Zr6Ni20P13 (P-6): theory against experiment

### Volume
| source | value | notes |
|---|---|---|
| measured | 12.54 Å³/atom | diffraction |
| DFT-r2SCAN | 12.36 Å³/atom | calculated |